Calculated properties

* 3C-carborundum: PET-MAD-S 1.6+D3(BJ) (machine-learned potential) mean atomic volume 10.2 Å³ per atom [experiment: volume = 10.35 Å³/atom (diffraction)]
* tetragonal AgPbAs in P4$_2$/mmc: AM05 mean atomic volume 27.7 Å³ per atom
* perovskite Ti$_3$AlC: MS2 electronic density of states near the Fermi level (within about 0.2 eV) 0.543 states/eV per atom
* MgZnS2 in P3m1: DFT (PBEsol) mean atomic volume 20.9 Å³ per atom
* monoclinic CdZnS$_2$ in Cm, +1% uniaxial strain along [001], other dimensions held: DFT-LDA calculated minimum direct band gap 1.511 eV
* cubic SrZrO3 in Pm-3m, at 2.5 GPa: DFT (PBEsol) (remark: doubtful) harmonic mean of the directional hole effective masses 1.201 mₑ
* Zr2HfO6 in P-3m1: DFT (r2SCAN) calculated minimum direct band gap 4.221 eV
* hexagonal Hf$_3$Al$_3$C$_5$ in P6$_3$/mmc, +2% biaxial strain in the (0001) plane: DFT (r2SCAN) electronic density of states near the Fermi level (within about 0.4 eV) 0.080 states/eV per atom, strain energy 15.06 meV atom⁻¹, mean in-plane normal stress in the tension-positive convention 9.799 GPa